- WRh [P4/mmm]: DFT-r2SCAN minimum optical phonon frequency ω_min at the Γ point (imaginary modes negative) 136.6 cm^-1
- VPb3 [Pm-3n]: SevenNet-0 (machine-learned potential) minimum optical phonon frequency ω_min at the Γ point (imaginary modes negative) -60.04 cm^-1
- Ni2CuSn [P4/mmm], P4/mmm site ordering, fraction of unlike pairs = 67%: DFT-PBEsol density of electronic states g(E) within roughly 0.4 eV on either side of the Fermi level 0.565 states/eV per atom
- PbSi7C8 [Pm]: DFT-PBEsol (remark: doubtful) static dielectric constant 11.8
- Mn3O4 [Fdd2], -2.4% uniaxial strain along [001]: optB88-vdW computed band gap E_g 0.74 eV
- SiGe [Pmma]: DFT-PBE formation energy from the elements 0.02 eV per atom
- β-tridymite SiO2 [P63/mmc], biaxial ε_∥ = -1.2%, (0001) plane: non-SCC DFTB (tight binding) strain energy per atom 4.353 meV atom⁻¹, average in-plane normal stress (+ tensile, − compressive) -3.603 GPa
- Cd4Mg3SeTe6 [R3m]: DFT-PBE computed band gap E_g 0.70 eV
- AgIn [R-3m], +2% biaxial strain in the (0001) plane: DFT-PBEsol density of electronic states g(E) within roughly 0.2 eV on either side of the Fermi level 0.362 states/eV per atom, average in-plane normal stress (+ tensile, − compressive) 1.895 GPa
- hexagonal close-packed Re, uniaxially strained by -1.6% along [1-100]: PET-OMat-S (machine-learned potential) mean atomic volume 14.9 Å3/atom [observed: unstrained Re (P63/mmc): volume 14.71 Å³/atom (diffraction)]
- ZrTaSi2 [Pmc21]: DFT-PBE ρ_calc 8.278 g/cm^3, mean nearest-neighbour (NN) spacing 2.552 angstrom, unit-cell edge length a 3.788 angstrom, lattice constant b 5.157 angstrom, c 6.744 angstrom, mean distance d_avg of the 7 nearest atoms from the Ta site 2.716 angstrom
- Sr4Sb2O [I4/mmm], keeping the Sr4As2O lattice: MACE-MPA-0 (machine-learned potential) modulus of rigidity (Hill average) 34.08 GPa, Hill Young's modulus E_H 87.11 GPa, elastic stiffness constant C11 122.0 GPa, elastic stiffness constant C12 37.03 GPa, elastic stiffness constant C13 37.81 GPa, elastic stiffness constant C33 119.6 GPa
- TaMo2N3 [P-6m2]: PET-MAD-S 1.6 (machine-learned potential) mean atomic volume 10.3 Å3/atom
- ZrSnS3Se [P3m1], -0.75% uniaxial strain along [1-100]: vdW-DF (remark: doubtful) CBM effective mass 0.45 m_0
- TaRu3 [Pm-3m]: MACE-MPA-0 (machine-learned potential) formation energy from the elements -0.19 eV per atom
- W3MoS8 [Imm2]: PET-MAD-S 1.6+D3(BJ) (machine-learned potential) mean atomic volume 17.9 Å3/atom